First-principles data

Within r²SCAN+rVV10, trigonal HgSbO3 (P-31m, #162) is found to have a mean atomic volume of 18.1 Å^3/atom.

tetragonal BaSrTaMoO6 (P4/nmm, #129) was studied in r2SCAN, where its net magnetic moment μ equals 0.00 μB/atom.

Within r²SCAN+rVV10, tetragonal Cs2NaYBi2 (P-4m2, #115) is found to have a mean atomic volume of 41.7 Å^3/atom.

Within r²SCAN+U, orthorhombic KZrVF7 (Pnna, #52) is found to have a compression modulus of 41 GPa.

tetragonal Hf2FeCoSb2 (I-42d, #122) was studied in PBE, where its net magnetic moment μ equals 0.17 μB/atom.

TcMnAl2 (Fm-3m) was studied in r2SCAN, where its net magnetic moment μ equals 0.00 μB/atom.

tetragonal Ca4ZnN6 (I4/mmm, #139) (NM calculation) was studied in r2SCAN, where its volumetric mass density equals 3.28 g/cm³, its cohesive energy of the solid equals 4.17 eV/atom and its density of states at the Fermi level equals 0.20 per eV per atom.

Within r2SCAN, rhombohedral Li3Sc2As3 (R-3m, #166) is found to have a net magnetic moment μ of 0.00 μB/atom.

Experimentally, HfO2 (Fm-3m) has a volume of 11.15 Å³/atom (diffraction). Within r²SCAN+U, fluorite HfO2 (NM calculation) is found to have a mean atomic volume of 10.8 Å^3/atom.

AuTeS (P-1) was studied in r²SCAN+D4, where its volumetric mass density equals 7.94 g/cm³, its energy relative to the most stable decomposition products equals 146 meV atom⁻¹ and its density of states at the Fermi level equals 0.46 per eV per atom.

Within PBE, NaOsO3 (Pnma) is found to have a mean atomic volume of 11.1 Å^3/atom.

Within r²SCAN+D4, tetragonal AsTeO4F (P4/n, #85) is found to have a net magnetic moment μ of 0.00 μB/atom.

Within r²SCAN+U, orthorhombic FeMoF6 (Imma, #74) (remark: the magnetic order is undecided) is found to have a maximum on-site magnetic moment of 4.09 μB, a magnetisation μ0M of 0.15 T and a min(E_non-FM) − EFM of -56 meV per magnetic atom.

cubic RbCu2P (Fd-3m, #227) was studied in HSEsol, where its ΔHf equals -0.15 eV/atom.

When Ca3WO6 (P21/c) is measured, the volume is 12.91 Å³/atom (diffraction). rhombohedral Ca3WO6 (R-3, #148) was studied in r2SCAN, where its mean atomic volume equals 13.9 Å^3/atom.

tetragonal Ba2LuPaO6 (I4/m, #87) was studied in r2SCAN, where its volumetric mass density equals 7.89 g/cm³, its energy relative to the most stable decomposition products equals -64 meV atom⁻¹ and its cohesive energy of the solid equals 6.83 eV/atom.

Within spin-polarised G0W0@r²SCAN, orthorhombic CrO (Cmcm, #63) (start: r²SCAN) is found to have an E(lowest empty d) − E_CBM (G0W0, r2SCAN starting point) of 0.00 eV.

cubic VCl4 (P-43m, #215) was studied in r²SCAN+rVV10, where its volumetric mass density equals 2.27 g/cm³, its energy relative to the most stable decomposition products equals 13 meV atom⁻¹ and its cohesive energy of the solid equals 3.48 eV/atom.

Within r2SCAN, orthorhombic Lu2Ni2Ga (Immm, #71) is found to have a volumetric mass density of 10.35 g/cm³, an energy relative to the most stable decomposition products of -17 meV atom⁻¹, a cohesive energy of the solid of 4.76 eV/atom and a density of states at the Fermi level of 0.50 per eV per atom.

Within r²SCAN+rVV10, tetragonal CsZn2PS (I4mm, #107) is found to have a ΔHf of -0.80 eV/atom.

rhombohedral CoPtS2Br2 (R-3m, #166) was studied in r²SCAN+rVV10, where its maximum on-site magnetic moment equals 2.54 μB and its magnetisation μ0M equals 0.00 T.

Within PBE, orthorhombic Zn2NiO4 (Imma, #74) is found to have a compression modulus of 152 GPa.

NaLiBe2N2 (P-1) was studied in r²SCAN+rVV10, where its ΔHf equals -0.88 eV/atom.

Within r2SCAN, Ca2RuO4 (Cmce) is found to have a volumetric mass density of 4.68 g/cm³, an energy relative to the most stable decomposition products of 29 meV atom⁻¹, a cohesive energy of the solid of 5.49 eV/atom and a density of states at the Fermi level of 0.18 per eV per atom.

Within HSE06, monoclinic NaRhSi2O6 (C2/c, #15) is found to have a calculated minimum vertical gap between the valence and conduction bands of 3.85 eV.

Within PBE, trigonal Ca3CdPb2 (P-3m1, #164) is found to have a net magnetic moment μ of 0.00 μB/atom.

tetragonal Mn2NiCuAs2 (P-4m2, #115) was studied in r2SCAN, where its mean atomic volume equals 15.6 Å^3/atom.

CsMnIO6 (P312) was studied in HSE06, where its calculated VBM–CBM gap equals 4.11 eV.

NaBC4N4 (Fd-3m) was studied in HSE06, where its calculated minimum vertical gap between the valence and conduction bands equals 8.21 eV.

In experiments on BaB2O4 (R3c), the volume is 13.84 Å³/atom (123 K, diffraction). monoclinic BaB2O4 (C2/c, #15) was studied in r²SCAN+rVV10, where its mean atomic volume equals 13.8 Å^3/atom.

Within r²SCAN+U, Li4Ni3Fe4O11 (I4mm) is found to have a net magnetic moment μ of 0.00 μB/atom.

Experiment gives BiMnS2Cl (Pnma) a volume of 22.68 Å³/atom (diffraction). orthorhombic BiMnS2Cl (Pnma, #62) was studied in r2SCAN, where its mean atomic volume equals 24.0 Å^3/atom.